Computed values

trigonal InAl2Sb3 in #156
functional: GGA-PBEsol
elastic constant C33: 96.33 GPa
elastic constant C44: 23.16 GPa

tetragonal LaRuSi in #129
functional: SevenNet-0 (machine-learned potential)
volume per atom: 21.4 Å³/atom
experimental value: volume 20.92 Å³/atom (diffraction)

monoclinic TiPtS2Se2 in #10
functional: HSE
remark: doubtful: the step to a band edge, which was taken from another method's bands, may not hold here
computed band gap: 0.67 eV

MnCoPt4Al2 in R-3m
functional: LDA
electronic DOS in a window of about ±0.2 eV centered on the Fermi energy: 0.985 states/eV per atom
spin polarisation in the vicinity of the Fermi level: -55.99 %
max. atomic spin moment m_s: 3.542 μ_B

BiCl in C2/m
functional: r2SCAN+D4
computed band gap: 0.75 eV

trigonal GeSi2 in #164, uniaxial strain ∥ [1-100]: -2.4%
functional: GGA-PBEsol
volume per atom: 20.6 Å³/atom

monoclinic Co10Pd5Ni in #6, uniaxial strain ∥ [001]: +1%
functional: GGA-PBEsol
longest Pd bond length in the first coordination shell: 2.697 Å
mean lateral strain ε_lat: -0.267 %

trigonal Ga3NPAs in #156
functional: PET-MAD-S 1.6 (machine-learned potential)
VRH shear modulus G: 49.28 GPa
VRH Young's modulus: 125.5 GPa
elastic constant C11: 155.2 GPa
elastic constant C12: 62.56 GPa
elastic constant C13: 49.04 GPa
elastic constant C33: 203.7 GPa

Sc2GaAl2N5 in C2/m
functional: PW91
computed E_g^dir: 1.604 eV

orthorhombic SnSi3O8 in #65
functional: rigid-ion Morse (force field)
remark: without LO-TO splitting
highest optical phonon frequency at Γ: 996 cm-1

cubic PbCaFeNbO6 in #216
functional: GGA-PBE
formation energy per atom: -2.05 eV/atom

Ti5SiN8 in R-3m
functional: PET-MAD-S 1.6 (machine-learned potential)
volume per atom: 10.5 Å³/atom

trigonal AlCu2InO4 in #164
functional: GW (G0W0@PBE)
computed band gap: 1.85 eV

ilmenite-type zinc metastannate
functional: GGA-PBEsol
computed E_g^dir: 1.464 eV
experimental value: band gap 3.7 eV (powder, optical absorption)

tetragonal Al4PAs3 in #115
functional: PET-MAD-S 1.6 (machine-learned potential)
volume per atom: 22.3 Å³/atom

hexagonal TaSTe in #187
functional: MACE-MPA-0 (machine-learned potential)
remark: doubtful: it includes the strain energy of another functional's geometry
formation energy per atom: -0.64 eV/atom

rhombohedral Sr6Gd2W3O18 in #166
functional: PBE+U
net magnetization: 0.48 μB per atom

ε-FeSi-type nickel monosilicide, under uniaxial strain of +2.4% in the [001] direction, other dimensions fixed
functional: optB88-vdW
electronic DOS in a window of about ±0.2 eV centered on the Fermi energy: 0.337 states/eV per atom

ZrH4 in C2/c
functional: LDA
volume per atom: 95.8 Å³/atom

orthorhombic Cs2Tl2Br3Cl3 in #42, uniaxial strain ∥ [010]: +0.8%
functional: r2SCAN+D4
remark: doubtful
hole effective mass (harmonic mean over directions): 0.559 m0

In4P3As in Amm2
functional: PET-OMat-S (machine-learned potential)
lowest zone-center optical phonon frequency (negative if imaginary): 45.46 cm-1

CuAu-ordered Ga2PAs
functional: GGA-PBE
effective mass of electrons: 0.05 m0

tetragonal Pt6GeTa in #123, under 1.5 GPa
functional: r²SCAN
electronic DOS in a window of about ±0.2 eV centered on the Fermi energy: 0.516 states/eV per atom

orthorhombic scandium tantalate in #36
functional: SevenNet-l3i5 (machine-learned potential)
volume per atom: 13.1 Å³/atom

orthorhombic Cd3SnSe4 in #65
functional: PET-OMat-S (machine-learned potential)
volume per atom: 24.7 Å³/atom

monoclinic KLaSiS4 in #11, uniaxial strain ∥ [100]: -1%
functional: r²SCAN
longest La bond length in the first coordination shell: 2.984 Å
mean lateral strain ε_lat: 0.270 %

germanium monoxide, nanosheet
functional: LDA
lowest zone-center optical phonon frequency (negative if imaginary): 128.3 cm-1

fluorite magnesium fluoride in #225
functional: GGA-PBE
theoretical density: 3.331 g/cm^3
mean nearest-neighbor separation: 2.161 Å
lattice parameter a: 4.990 Å
average of the 8 shortest interatomic distances from the Mg site: 2.161 Å
experimental value: MgF2 (sellaite, P42/mnm): density 3.148 g/cm³

hexagonal TiMoN2 in #187
functional: LDA
electronic DOS in a window of about ±0.2 eV centered on the Fermi energy: 0.521 states/eV per atom

cubic MoCo2Al in #225, uniaxial strain ∥ [001]: +1.5%
functional: GGA-PBE
net magnetization: 0.67 μB per atom

Si5C3Ge2 in Imm2, +3% uniaxial strain along [001]
functional: GGA-PBE
computed band gap: 0.00 eV

tetragonal CdZn4S5 in #119
functional: GGA-PBE
effective mass of electrons: 0.16 m0